We ran PBEsol on post-perovskite magnesium metagermanate [#63] (+2.25% strain along the [010] axis, no transverse cell relaxation) and found that its strain energy per atom is 4.673 meV/atom and its uniaxial stress σ (positive in tension) is 7.148 GPa.

When intermetallic Ta2CrIr [#123] (biaxial ε∥ = -3.6%, (001) plane) is calculated with LAK, the average volume per atom is 15.5 A^3/atom.

We ran PBEsol on Ba2AuInO4 [P4/mmm] (remark: doubtful) and found that its hole eff. mass (directional harmonic avg.) is 1.851 m_0.

When Sc3ZrCu2 [P4/mmm] is calculated with PBEsol, the average volume per atom is 18.5 A^3/atom.

When intermetallic TaPt [#63] (biaxial ε∥ = -1.5%, (010) plane) is calculated with r2SCAN, the density of states N(E) averaged over approximately EF ± 0.2 eV is 0.799 states/eV per atom, the mean Fermi velocity ⟨vF⟩ is 3.731 10⁵ m/s, the strain energy per atom is 10.28 meV/atom and the mean biaxial stress (tension positive) is -6.314 GPa.

When CdAlSbTe [#160] (keeping the CdAlBiTe lattice) is calculated with M08-HX, the theoretical Eg is 3.72 eV.

When orthorhombic osmium diboride (at 1.5 GPa) is calculated with rMS-RPBEl, the theoretical Eg is 0.00 eV. In experiments on OsB2 (orthorhombic, Pmmn) at ambient pressure, the band gap is 0 eV (metallic, no gap).

We ran PET-OMat-S (machine-learned potential) on intermetallic V5Al [#65] and found that its G_VRH is 56.31 GPa, its E_Hill is 151.4 GPa, its Hill-averaged Poisson ratio is 0.344, its aggregate compressional wave velocity VP is 6.464 km/s, its transverse sound velocity vt of the polycrystalline aggregate is 3.151 km/s and its Debye temperature from elastic constants is 439.9 K.

When intermetallic Rh2PtGa [#123] is calculated with PET-OMat-S (machine-learned potential), the incompressibility is 207 GPa.

We ran PBEsol on the barium strontium copper oxide BaSrCu3O5 [#38] (biaxial ε∥ = -2%, (001) plane) and found that its density of states N(E) averaged over approximately EF ± 0.2 eV is 0.321 states/eV per atom, its strain energy per atom is 5.652 meV/atom and its mean biaxial stress (tension positive) is -3.276 GPa.

We ran r2SCAN on Cd3STe2 [#156] and found that its theoretical Eg is 0.58 eV.

We ran r2SCAN on magnesium sulfate (MgSO4) [#216] and found that its formation energy is -2.11 eV per atom. Experimentally, MgSO4 (phase not stated) has a formation enthalpy of -1278 kJ/mol (298 K).

We ran r2SCAN on the strontium rhodium phosphide SrRhP [#187] (remark: without LO-TO splitting) and found that its maximum zone-center phonon frequency (no LO-TO splitting) is 291 1/cm.

When Ti2Mo2C3 [C2/m] (+0.75% biaxial strain in the (001) plane) is calculated with PBEsol (remark: without LO-TO splitting), the maximum zone-center phonon frequency (no LO-TO splitting) is 730 1/cm.

When intermetallic SrYAl2 [#38] is calculated with HSE06 (remark: doubtful: it relaxed to a cell whose proportions differ from the given one's by over 8%), the theoretical Eg is 0.00 eV.

We ran MACE-MPA-0 (machine-learned potential) on the magnesium cadmium mercury selenide MgCdHg2Se4 [#8] and found that its formation energy is -0.57 eV per atom.

When vanadium diboride (VB2) [#166] (uniaxial strain ∥ [0001]: -0.8%) is calculated with r2SCAN, the average volume per atom is 8.2 A^3/atom. As measured, unstrained VB2 (P6/mmm) has a volume of 7.82 Å³/atom (diffraction).

We ran HSE06 on the cesium ytterbium chloride Cs2YbCl4 [#139] (at 4.5 GPa) and found that its lowest optical-branch frequency at the BZ center (negative for an imaginary mode) is 44.84 1/cm.

When intermetallic SrPdZnGa2 [#119] is calculated with r2SCAN+SOC, the average volume per atom is 20.2 A^3/atom.

When AgCuF6 [R-3] (+2.4% biaxial strain in the (11-20) plane) is calculated with r2SCAN+D4, the magnetic moment is 0.00 μB per atom.

When In3GaP3As [#38] is calculated with PET-MAD-S 1.6 (machine-learned potential), the isotropic average of the lattice thermal conductivity tensor at 300 K is 29.00 W/(m K) and the mean κ_lat of the monoisotopic crystal at T = 300 K is 29.20 W/(m K).

When Mo3N [P-6m2] is calculated with HSE06, the density of states N(E) averaged over approximately EF ± 0.2 eV is 0.727 states/eV per atom and the mean Fermi velocity ⟨vF⟩ is 3.630 10⁵ m/s.

When intermetallic TaAgCo2 [#123] (keeping the TaAgAl2 lattice) is calculated with r2SCAN, the ⟨dNN⟩ is 2.644 Å and the ⟨d⟩ from the Co site to its 12 NNs is 2.860 Å.

We ran optB86b-vdW+SOC on the manganese carbide MnC2 [#191] (keeping the MnB2 lattice) and found that its magnetic moment is 0.00 μB per atom.

When intermetallic Mg2Sc2Cu [#139] is calculated with r2SCAN+rVV10, the density of states N(E) averaged over approximately EF ± 0.4 eV is 0.775 states/eV per atom.

We ran r2SCAN+SOC on CuGaSe2 [P3m1] (on the lattice of CuInSe2) and found that its density of states N(E) averaged over approximately EF ± 0.2 eV is 0.183 states/eV per atom.

We ran PBEsol on Nb2CN [#38] and found that its formation energy is -0.75 eV per atom.

We ran B3LYP on ordered chalcopyrite zinc tin phosphide and found that its average volume per atom is 23.8 A^3/atom.

We ran r2SCAN on lithium peroxide (LiO) [#136] (biaxial ε∥ = -1%, (001) plane) and found that its theoretical minimum direct energy gap is 4.131 eV. Experiment gives unstrained LiO (P63/mmc) an optical gap of 3.0 eV (powder, 295 K, UV/Vis diffuse reflectance).

We ran LDA on the tantalum tungsten nitride TaWN2 [#157] (remark: doubtful: it includes the strain energy of another functional's geometry) and found that its formation energy is -1.19 eV per atom.

When dicobalt silicide (Co2Si) [#189] is calculated with HSE06 (remark: without LO-TO splitting), the maximum zone-center phonon frequency (no LO-TO splitting) is 521 1/cm.

When the silver antimonide AgSb2 [#164] is calculated with r2SCAN, the average volume per atom is 25.7 A^3/atom.